Calculated properties

rev-vdW-DF2 gives Ti2ZrN3 (P-3m1) (uniaxial strain ∥ [0001]: +1.5%) a calculated energy gap of 0.00 eV.

GW (G0W0 from PBE) gives cubic CaTiO3 (Pm-3m) (+2% biaxial strain in the (001) plane, other dimensions held) a calculated energy gap of 3.15 eV. In experiments on unstrained CaTiO3 (orthorhombic, Pnma), the band gap is 3.6 eV.

HSE06@PBE predicts that Ga8P7As (R3) ((0001) in-plane biaxial strain of -2%) has a calculated energy gap of 0.78 eV.

PBEsol gives NbZrN2 (P4/mmm) ((001) in-plane biaxial strain of -3%) a calculated energy gap of 0.00 eV.

PBE+SOC gives Hf2S3Se (P3m1) a calculated energy gap of 0.31 eV.

PBEsol gives Ga2InAlP3As (Ima2) a calculated energy gap of 1.06 eV.

PBE predicts that Ge2HfN4 (P21/m) has a calculated energy gap of 1.63 eV.

HSE06@PBE gives CdZnSe2 (P3m1) (-1% uniaxial strain along [1-100]) a calculated energy gap of 1.61 eV. Measurements on unstrained CdZnSe2 (alloy, F-43m) find a band gap of 2.1 eV (experimental value quoted from Adachi's 2009 compilation).